Computed values

Task: estimate the PET-OMat-S (machine-learned potential) result for Ni$_2$Pt$_2$GeSi$_3$ (space group #6) (uniaxially strained by +1.5% along [010]).
Answer: mean atomic volume 14 A^3/atom

Q: What does optB88-vdW give for AlB$_2$N$_3$ (space group #36) (pressure: 4 GPa)?
A: The mean atomic volume is 7 A^3/atom.

Task: estimate the DFT (LDA) result for LiNaS$_2$ (space group #194).
Answer: mean atomic volume 18 A^3/atom

Q: What does DFT (PBE) give for Zn$_2$SSe (space group #156) (uniaxially strained by +3% along [11$\bar{2}$0])?
A: The mean atomic volume is 22 A^3/atom.

Task: estimate the SCAN result for Au (space group Im-3m).
Answer: mean atomic volume 17 A^3/atom
As measured, Au (Fm-3m) has a volume of 16.96 Å³/atom (diffraction).

Task: estimate the r²SCAN+rVV10 result for Cd$_3$Na$_2$Te$_4$ (space group #215).
Answer: mean atomic volume 34 A^3/atom

Q: What does PBE+D3 give for AlGaInSb$_3$ (space group #156)?
A: The mean atomic volume is 32 A^3/atom.

Task: estimate the PBE+D3(BJ) result for melonite (NiTe$_2$) (-1% isotropic strain within the (0001) plane).
Answer: mean atomic volume 22 A^3/atom
In the lab, unstrained NiTe2 (P-3m1) shows a volume of 22.94 Å³/atom (diffraction).

Q: What does MACE-MPA-0 (machine-learned potential) give for Co$_2$LaBO$_6$ (space group #155)?
A: The mean atomic volume is 11 A^3/atom.

Task: estimate the r²SCAN+D3(BJ) result for In4Ga4SSe7 (space group Pm) (+1.2% uniaxial strain along [010]).
Answer: mean atomic volume 27 A^3/atom

Task: estimate the DFT (PBEsol) result for VTaZrSc (space group #25) (+0.75% isotropic strain within the (001) plane).
Answer: mean atomic volume 19 A^3/atom

Task: estimate the DFT (PBEsol) result for AlGa$_2$PAs$_2$ (space group #5) (+0.75% isotropic strain within the (001) plane).
Answer: mean atomic volume 22 A^3/atom

Task: estimate the PET-OMAD-S+D3(BJ) (machine-learned potential) result for Ga2Al2Se3S (space group P3m1).
Answer: mean atomic volume 22 A^3/atom

Q: What does vdW-DF-C09 give for In$_4$CuAg (space group #97)?
A: The mean atomic volume is 21 A^3/atom.

Q: What does PET-OMAD-S+D3(BJ) (machine-learned potential) give for InSbS$_3$ (space group #12)?
A: The mean atomic volume is 23 A^3/atom.

Q: What does DFT (PBEsol) give for Tl$_3$Na (space group #221)?
A: The mean atomic volume is 27 A^3/atom.